First-principles data

| Compound | Symmetry | Case | Method | Remark | Result | experiment |
|---|---|---|---|---|---|---|
| Lu7InO12 | Pm | - | r²SCAN+rVV10 | - | enthalpy of formation -3.6 eV/atom | - |
| GaAl2N3 | I-4m2 | +1.6% uniaxial strain along [100] | HSE | - | theoretical smallest valence-to-conduction band gap at the same k-point 4.482 eV | GaAl2N3 (alloy, P63mc): band gap 4.87 eV (film, optical transmittance and reflectance) |
| Ag₂SiS₃ | Cc | - | MS0 | - | electron effective mass m* 0.23 m_e | - |
| TiNbGe | Ima2 | - | r²SCAN | - | lattice parameter a 5.176 Å; b-axis length 6.200 Å; length of lattice vector c 6.184 Å; density 7.143 g/cm^3; mean nearest-neighbour distance 2.641 Å | - |
| CaRh₃InGe | P6̄m2 | - | PET-OMAD-S (machine-learned potential) | - | compression modulus 127 GPa | - |
| ordered K₁.₅Li₀.₅O | Ibam | - | r²SCAN | doubtful | hole effective mass m_h* harmonically averaged over directions 4.196 m_e | - |
| CoGe₂ | Cmce | (001)-plane biaxial strain: +1.5%, cell clamped out of plane | GGA-PBEsol | without LO-TO splitting | ω_max(Γ) 280 cm-1 | - |
| BaZnO2 | Cmcm | - | r²SCAN | - | density 6.290 g/cm^3; mean nearest-neighbour distance 2.172 Å; lattice parameter a 3.478 Å; b-axis length 11.99 Å; length of lattice vector c 5.945 Å; average nearest-neighbor distance at the 7-coordinate Ba site 2.806 Å | - |
| Li₄CuNCl₂ | Immm | - | HISS | - | electron effective mass m* 0.51 m_e | - |
| Cs₂NaCdF₆ | Fm3̄m | 4 GPa | SevenNet-l3i5 (machine-learned potential) | - | minimum optical phonon frequency ω_min at the Γ point (imaginary modes negative) 27.13 cm-1 | - |
| CuAuAl2O4 | P-6m2 | 1 + 1 superlattice | GGA-PBEsol | - | speed of sound (shear waves, polycrystal) 3.242 km s⁻¹; θ_D from elastic constants 493.2 K | - |
| K₂CdSiTe₄ | I4̄2m | +1.2% [110]/[001] shear strain | GGA-PBEsol | - | strain energy per atom 0.114 meV atom⁻¹; τ 0.096 GPa | - |